Computed values

We ran DFT (LDA) on ZrBa2Si2O8 [P4bm, tetragonal] and found that its cell volume per atom is 14.7 Å^3/atom.
We ran DFT-PBE on the (100) surface of TiTaRu2 [Pmma] (4.4 Å film) and found that its surface energy γ is 2.14 J/m^2.
When a (11-20)-oriented TaTiLaO6 surface [P312, trigonal] (t_film = 5.3 Å) is calculated with DFT-PBE, the theoretical minimum direct band gap is 3.312 eV.
We ran DFT-PBEsol on Li_i⁰ in ordered SnS1.5Se0.5 [Imm2, orthorhombic] (periodic cell with 24 atoms) and found that its theoretical widest DOS gap near the Fermi level E_F is 0.275 eV and its theoretical HOMO-LUMO gap is 0.000 eV.
We ran DFT-PBE on Zn_Si (next to 2 Si, 4 Ti and 3 Zr) in ordered Zr0.5Ti0.5Si [P21/m, monoclinic] (doped with 6.25% zinc, biaxially strained by +1% in the ordered crystal's own (100) plane) and found that its unit-cell parameter a is 5.175 Å, its b is 3.761 Å, its unit-cell edge length c is 6.879 Å, its average distance from the dopant site to its 9 nearest neighbors is 2.710 Å and its lattice volume change on a per-atom basis is 0.369 %.
When Bi_Ti in 1T-titanium diselenide (1 in every 9 substituted) is calculated with rVV10, the density of states within about 0.4 eV of the Fermi energy is 0.344 states/eV per atom.
When B_Al in ordered Al0.25Ga0.75N [P-43m, cubic] (1 in every 4 substituted) is calculated with DFT-r2SCAN, the substitutional energy is 2.32 eV.
When Ti2ZnSi [Pmmm] is calculated with DFT (LDA), the density of states within about 0.2 eV of the Fermi energy is 0.774 states/eV per atom.
When the (0001) surface of alpha-Al2O3 [R-3c] (6.6 Å film) is calculated with HSE06@PBE, the ionization energy is 8.18 eV.
When a freestanding sheet of ZrSeTe [P-3m1, trigonal] (1 layer thick) is calculated with PET-OMAD-S (machine-learned potential) (remark: doubtful: it includes the strain energy of another functional's geometry), the E_form is -1.10 eV per atom.
When ordered CdTe0.5S0.5 [P-4m2, tetragonal] is calculated with DFT-PBEsol, the mass density is 5.458 g cm⁻³, the average distance from each atom to its closest neighbor is 2.620 Å, the mean S–neighbor distance (4 nearest neighbors) is 2.567 Å and the mean Te–neighbor distance (4 nearest neighbors) is 2.777 Å.
We ran HSEsol on the (100) surface of InGaS2 [Pmn21] (3.8 Å film) and found that its theoretical minimum direct band gap is 2.115 eV.
We ran DFT-HSE06 on a freestanding sheet of 4H-tin disulfide (1 layer thick) and found that its theoretical minimum direct band gap is 2.686 eV. As measured, bulk SnS2 (CdI2 type, P-3m1) has a smallest direct gap of 2.88 eV (single crystal, forbidden direct transitions, optical absorption).
We ran PBEsol0 on Al_In in ordered InAs0.5Sb0.5 [P-4m2, tetragonal] (1 in every 16 substituted) and found that its theoretical widest DOS gap near the Fermi level E_F is 0.972 eV and its theoretical HOMO-LUMO gap is 0.972 eV. In experiments on InAs0.5Sb0.5 (alloy, zinc blende, F-43m), the band gap is 0.11 eV (film, 5 K, magneto-infrared transmission).
We ran MACE-MPA-0 (machine-learned potential) on SrCaAu4O8 [I-4] and found that its cell volume per atom is 14.1 Å^3/atom.
We ran SevenNet-l3i5 (machine-learned potential) on Ga2PSb [P-4m2] and found that its cell volume per atom is 24.9 Å^3/atom.
We ran DFT-PBE on scheelite-type hafnium germanate and found that its unit-cell parameter a is 4.888 Å, its unit-cell edge length c is 10.59 Å, its mass density is 8.269 g cm⁻³, its average distance from each atom to its closest neighbor is 1.851 Å and its mean Hf–neighbor distance (8 nearest neighbors) is 2.203 Å. In the lab, it shows a = 4.849 Å (scheelite, X-ray diffraction).
When C_Si (site 1 of 2) in ordered Ge0.75Si0.25 [P3m1, trigonal] (1 in every 8 substituted) is calculated with DFT (LDA) (remark: doubtful: it includes the strain energy of another functional's geometry), the substitutional energy is 2.57 eV.
When β-cristobalite silica [I-42d, tetragonal] (+1% biaxial strain in the (001) plane) is calculated with DFT-PBE, the unit-cell parameter a is 5.092 Å and the unit-cell edge length c is 7.336 Å. In the lab, unstrained SiO2 (β-cristobalite, I-42d) shows a = 5.07, c = 7.17 Å.
When Mo_W (site 2 of 2) in W3TaSi8 [P4/mmm, tetragonal] (1 in every 6 substituted) is calculated with optB88-vdW, the density of states within about 0.4 eV of the Fermi energy is 0.225 states/eV per atom.
When S_C (next to 2 Cr, 3 Ti and 1 V) in CrVTi4C4 [P-1, triclinic] (1 in every 12 substituted) is calculated with PET-OMat-S (machine-learned potential), the substitutional energy is 0.36 eV.
We ran MACE-MPA-0 (machine-learned potential) on Ru_Mo⁰ in RuMo [P-6m2, hexagonal] (36-atom supercell at +1.6% equibiaxial strain parallel to (0001), Mo-rich growth conditions) and found that its formation energy E_f is -0.60 eV.
When the (11-20) surface of Al4P2S3 [P-6m2] (11.3 Å film) is calculated with DFT-PBE, the surface energy γ is 0.55 J/m^2.
When HgZnSe2 [P3m1] is calculated with DFT (LDA) (remark: doubtful: it includes the strain energy of another functional's geometry), the E_form is -0.38 eV per atom.
When SrLiSbS3 [P21/c, monoclinic] is calculated with HSE06@PBE, the theoretical band gap is 2.32 eV.
We ran MS2 on a freestanding sheet of GeSb2Se2Te2 [R3m, rhombohedral] (1 layer thick) (remark: doubtful) and found that its ionization energy is 5.15 eV.
When a (10-10)-oriented Al3InSc2N6 surface [P31m, trigonal] (t_film = 4.9 Å) is calculated with DFT (LDA), the ionization energy is 4.57 eV.
We ran DFT-PBE on Ag_Ru (site 3 of 3) in PtRu5 [P-6m2, hexagonal] (+1.5% (0001) epitaxial strain, dopant fraction 1/20) and found that its unit-cell parameter a is 2.776 Å, its unit-cell edge length c is 13.00 Å, its average distance from the dopant site to its 12 nearest neighbors is 2.754 Å and its lattice volume change on a per-atom basis is 0.597 %.
We ran DFT-PBE on a (010)-oriented SnSi2CGe2 surface [Cm, monoclinic] (t_film = 3.7 Å) and found that its average distance from each atom to its closest neighbor is 2.070 Å, its film thickness (nucleus to nucleus) is 3.132 Å and its shortest interatomic distance d_min is 1.795 Å.
We ran DFT-PBE on the (11-20) face of copper indium oxide (CuInO2) [P3m1, trigonal] (t_film = 3.4 Å) and found that its EA is 4.27 eV.
We ran r2SCAN+D3(BJ) on P_S (site 1 of 5) in ordered MoS1.25Te0.75 [P3m1, trigonal] (1 in every 20 substituted) and found that its theoretical HOMO-LUMO gap is 0.000 eV.
We ran DFT (LDA) on a sheet of Y2C2IBr [Cm] (2 layers) and found that its density of states within about 0.2 eV of the Fermi energy is 0.280 states/eV per atom.